Calculated properties

RuNi2Pt2Pd (I-4m2) by DFT (PBEsol) → formation energy 0.0 eV atom⁻¹
Zr8NiPdGa2 (P422) by HSE06 hybrid DFT → mean atomic volume 20 Å³/atom
Hf2NbSb (Ama2) by PET-OMAD-S (machine-learned potential) (remark: without LO-TO splitting) → ω_max(Γ) 218 cm-1
MgGeF6 (P-31c) by HSE06 hybrid DFT → E_onset (α = 10 μm⁻¹) 9.149 eV, reflectance R at λ = 589 nm 2.559 %, n at 589 nm 1.381, k (589 nm) 0.000, n at 193 nm 1.441, k (193 nm) 0.000
TiMoCo3Pt3 (P-4m2) by EAM (force field) → lowest optical phonon frequency at Γ (imaginary shown as negative) 91.22 cm-1
MgLaYO4 (Aem2) by DFT (PBEsol) → electron effective mass m* 1.12 m₀
orthorhombic MnCoSi (Pnma), +1% (001) biaxial strain by r2SCAN meta-GGA → D(E) averaged from about 0.4 eV below to about 0.4 eV above EF 0.316 states/eV per atom, spin polarization ratio near the Fermi energy -18.01 %, largest local spin magnetic moment μ_spin 3.434 μB [experiment: unstrained MnCoSi (Pnma): ordered moment 2.2 μB (for Mn, roughly, in the non-collinear state)]
Sc3Ga2Al3P8 (Cmm2) by r2SCAN meta-GGA → electron effective mass m* 0.37 m₀
CsMg2Cu2As3 (Pmmm), pressure: 1.5 GPa by r2SCAN meta-GGA → lattice parameter a 3.900 Å, cell length b 4.316 Å, unit-cell edge length c 10.73 Å, mass per unit volume 4.904 g/cc, average nearest-neighbor distance 2.665 Å, shortest Mg–neighbor distance in the first coordination shell 2.543 Å
MgRuCo2C (P4/mmm), +3% biaxial strain in the (001) plane, other dimensions held by DFT-LDA → strain energy 30.14 meV per atom, mean in-plane normal stress in the tension-positive convention 12.15 GPa
Ag7Pb3 (C2/m), pressure: 5 GPa by DFT (PBEsol) → mean atomic volume 19 Å³/atom
Rb3NiH6 (Fm-3m) by BLYP → formation energy -0.1 eV atom⁻¹
Pt7Sn (Fm-3m) by PET-OMat-S (machine-learned potential) → lowest optical phonon frequency at Γ (imaginary shown as negative) 50.55 cm-1
CdAg3 (Cmcm) by PET-OMAD-S (machine-learned potential) → relative energy vs. the Pm-3m polymorph 11.62 meV per atom
BeAsP (Pna21) by HSE06 hybrid DFT → mean atomic volume 18 Å³/atom
Pb2ZnHgTe4 (P2/m) by PET-OMAD-S (machine-learned potential) → compression modulus 48 GPa
Cs2IrCl4IBr (I4mm) by r2SCAN meta-GGA → formation energy -1.4 eV atom⁻¹
CoCu4In (F-43m), +1.6% (001) biaxial strain by DFT (PBEsol) → mean atomic volume 13 Å³/atom
V2W4C3N3 (P3m1) by MS-PBEl → mean atomic volume 10 Å³/atom
Al2Fe3Ge (R-3m) by r2SCAN meta-GGA (remark: not the ground state) → D(E) averaged from about 0.2 eV below to about 0.2 eV above EF 0.389 states/eV per atom, spin polarization ratio near the Fermi energy -16.98 %, largest local spin magnetic moment μ_spin 1.994 μB
Cd3Hg2Se4Te (Imm2) by PBE0-1/3 → computed minimum vertical band gap 1.738 eV
ZnHgSi2P4 (I-4) by SOGGA11 (remark: doubtful: it includes the strain energy of another functional's geometry) → formation energy -0.2 eV atom⁻¹
CTe2 (R-3c) by rVV10 → formation energy 1.1 eV atom⁻¹
BaBiN3 (Pm-3m) by HSE12 → mean atomic volume 16 Å³/atom
beta-SnSe, -3% (001) biaxial strain by AK13 → hole conductivity effective mass (directional harmonic mean) 0.145 m₀ [experiment: unstrained SnSe (orthorhombic, distorted NaCl, Pnma): hole mass 0.15 m_e]
Ag9Cu (C2/m), uniaxial strain ∥ [001]: +2% by EAM (force field) → mean atomic volume 17 Å³/atom
B2 TiAl (Pm-3m) by r2SCAN meta-GGA → D(E) averaged from about 0.2 eV below to about 0.2 eV above EF 0.949 states/eV per atom, Fermi velocity averaged over the Fermi surface 3.177 10⁵ m/s
B19 MoRh by PET-MAD-S 1.6 (machine-learned potential) → mean atomic volume 14 Å³/atom
Ca4FeNi2C5 (C2/m), -1.5% (001) biaxial strain by DFT (PBEsol) (remark: not the ground state) → net magnetization 0.1 μB/atom
Zr2Sn3S2Se8 (P3m1) by HSE06+D3 → computed band-gap energy 1.1 eV
LaCr12 (I4/mmm) by PET-OMat-S (machine-learned potential) → lowest optical phonon frequency at Γ (imaginary shown as negative) 120.5 cm-1
TaNb4VC3 (Cm) by mBEEF (remark: doubtful: it includes the strain energy of another functional's geometry) → formation energy -0.5 eV atom⁻¹